Simulation summary

perturbation theory (r²SCAN) predicts that orthorhombic CuSbTeSe (Pnma, #62) (temperature: 600, bands: hse06, carriers: holes, doping: 19) has an electronic permittivity, as AMSET was given it of 16.1.
r2SCAN predicts that Hf3Co (Cmcm) has a largest atomic moment of 0.87 μB, a magnetisation of 0.00 T, a size of the spin polarisation at Fermi level of 0.00 % and a lead of parallel spins over the best other order of -19 meV per magnetic atom.
r2SCAN gives ReAl2 (I4/mmm) a shear modulus of 81 GPa and a Young's modulus of 212 GPa.
r2SCAN gives monoclinic LiAgIn2Te4 (Pc, #7) an energy of formation of -0.57 eV per atom.
r²SCAN+rVV10 predicts that the (100) surface of AgInSiSe4 (I-4) has a surface energy of 0.68 J/m².
r2SCAN gives hexagonal Sc3Hf2TaB12 (P6/mmm, #191) a shear modulus of 240 GPa and a Young's modulus of 536 GPa.
r2SCAN predicts that hexagonal LiRu7Rh4 (P-6m2, #187) (spin-restricted) has an energy of formation of -0.02 eV per atom.
AMSET without the carriers' screening of phonons (r²SCAN's bands fitted to HSE06's, with spin-orbit coupling) predicts that Cs2NaNi3RhTe6 (R-3m) (temperature: 300, bands: hse06, carriers: holes, doping: 19) has a mobility of holes at 300 K by AMSET of 22 cm²/(V s), a mobility of holes at 300 K by AMSET along the second-best axis of 31 cm²/(V s), a share of polar phonons in the pure crystal's scattering of holes at 300 K of 79 %, a rate at which polar phonons scatter holes in the pure crystal at 300 K of 63.4 per ps, a mobility with 10¹⁹ holes per cm³ at 300 K by AMSET of 17 cm²/(V s) and a conductivity with 10¹⁹ holes per cm³ at 300 K by AMSET of 27 S/cm.
r²SCAN+rVV10 predicts that the (0001) surface of Tl3AsSe3 (R3m) has a surface energy of 0.32 J/m².
r2SCAN predicts that cubic MoGe (P213, #198) has a volume of 15.3 Å³ per atom.
r2SCAN predicts that orthorhombic aluminum antimonate (Cmm2, #35) has an energy of formation of -2.29 eV per atom.
r2SCAN predicts that monoclinic SrLa2C6 (P21/c, #14) has a shear modulus of 37 GPa and a Young's modulus of 97 GPa.
r²SCAN+rVV10 predicts that Zn2GaAl (R-3m) has a root-mean-square Fermi velocity of 13.28 10⁵ m/s, a lowest plasma frequency of any direction of 9.35 eV, a resistivity times mean free path of 7.6 10⁻¹⁶ Ω m², a resistivity times mean free path, along the best axis of 7.3 10⁻¹⁶ Ω m², a resistivity times mean free path, along the worst axis of 7.8 10⁻¹⁶ Ω m² and a plasma frequency along a of 9.35 eV.
r2SCAN predicts that trigonal Er2Hg3Ga (P3m1, #156) has a resistivity at 300 K of a square wire 8 nm wide in r2SCAN of 95.5 μΩ cm.
Experiment gives ZrO2 (P21/c) a volume of 11.88 Å³/atom (diffraction). r2SCAN gives m-zirconium oxide a volume of 11.8 Å³ per atom.
r2SCAN predicts that monoclinic Dy6WO12 (P21/c, #14) has a density of 8.71 g/cm³ and an energy above competing phases of 40 meV/atom.